First-principles data

1. TaC (tantalum carbide) in P-62m: GGA-PBE V/N 12 Å³ per atom; vs lab value: TaC (Fm-3m): volume 11.04 Å³/atom (diffraction)
2. GaAlPt2Hf4 in Pmmm, m/n superlattice, m = 2, n = 2: GGA-PBEsol formation energy from the elements -0.7 eV per atom
3. GaSe, sheet, two layers, parallel, Se over Ga: rev-vdW-DF2 E_vac − E_CBM 4.3 eV
4. ZnCd2S2Te in Imm2: SevenNet-0 (machine-learned potential) formation energy from the elements -0.6 eV per atom
5. Ga2CO in R3m: r²SCAN DOS within ~0.4 eV of E_F 0.094 states/eV per atom
6. GaS (gallium(II) sulfide), two-dimensional structure: optB88-vdW ionization potential 6.3 eV
7. PtS2 (platinum disulfide), two-dimensional structure, parallel-stacked bilayer, S on top of S: PBE+D3(BJ) calculated bandgap energy 1.4 eV
8. Au2InLiB4C4 in P-3m1, m/n superlattice, m = 2, n = 2: rVV10 DOS within ~0.4 eV of E_F 0.304 states/eV per atom
9. ZnCd3S2Se2 in Pm: PET-MAD-S 1.6 (machine-learned potential) formation energy from the elements -0.8 eV per atom
10. PtSe2, sheet, two layers, parallel, Se over a deeper Se: PBE+D3(BJ) interlayer binding energy E_b of the two sheets 0.563 J/m2
11. InTe (indium monotelluride), two-dimensional structure, two stacked monolayers, same orientation, tellurium over hollow sites: PBE+D3(BJ) (remark: doubtful) E_vac − E_CBM 4.0 eV
12. ZrCl (zirconium monochloride), two-dimensional structure, bilayer, 180° twist, Cl on top of Zr: PBE+D3(BJ) work function 3.8 eV